Computed values

At the PET-MAD-S 1.6 (machine-learned potential) level, Mg$_{6}$S$_{2}$Se$_{3}$Te (space group P3m1) shows a shear modulus (VRH average) of 17.51 GPa, a Young's modulus E in the Hill approximation of 46.80 GPa, a C$_{11}$ of 73.48 GPa, a C$_{12}$ of 37.60 GPa, a C$_{13}$ of 33.38 GPa and a C$_{33}$ of 74.41 GPa.

At the DFT-PBEsol level, murashkoite (iron monophosphide) shows an average volume per atom of 11 Å³ per atom. In the lab, FeP (Pnma) shows a volume of 11.80 Å³/atom (diffraction).